DFT results

Formula; Space group; System; measured; Functional; Remark; Result
Ba₂V₂Se₂OF₂; I4/mmm; -; -; PBEsol+SOC; "not the ground state; doubtful"; density of states within about 0.2 eV of the Fermi level 0.589 states/eV per atom
GaAsSe₄; P4̄2c; -; -; PET-OMat-S+D3(BJ) (machine-learned potential); -; bulk modulus 18 GPa
zirconium palladium silicide (Zr₂PdSi₂); P4/mbm; -; -; HSE06 hybrid DFT; doubtful: it includes the strain energy of another functional's geometry; formation energy -1.05 eV/atom
scheelite SrWO₄; I4₁/a; -0.8% [110] uniaxial strain; unstrained SrWO4 (scheelite, I41/a): refractive index = 1.8678 (single crystal, at 808 nm, along c, minimum deviation prism); r2SCAN meta-GGA; -; "lowest optical phonon at the zone centre (negative if imaginary) 73.95 cm⁻¹; mean electronic relative permittivity 3.350; long-wavelength refractive index (mean over directions) 1.830"
scandium gallium aluminum nitride (Sc₂GaAl₂N₅); R3̄m; -; -; HSE06 hybrid DFT; doubtful: it includes the strain energy of another functional's geometry; formation energy -1.32 eV/atom
InPO₄; I4₁/amd; -; InPO4 (Cmcm): volume = 11.75 Å³/atom (diffraction); DFT (PBEsol); -; volume 11.1 Å³/atom
In₆PSb₅; C222; pressurized to 1.5 GPa; -; DFT (PBEsol); -; lowest optical phonon at the zone centre (negative if imaginary) 33.32 cm⁻¹
CuNO₃; R3̄c; -; -; HSEsol; -; "elastic constant C13 44.35 GPa; elastic constant C33 74.52 GPa; elastic constant C44 9.56 GPa; Poisson's ratio (Hill average) 0.404; longitudinal speed of sound in a polycrystal 4.459 km/s; transverse speed of sound in a polycrystal 1.787 km/s"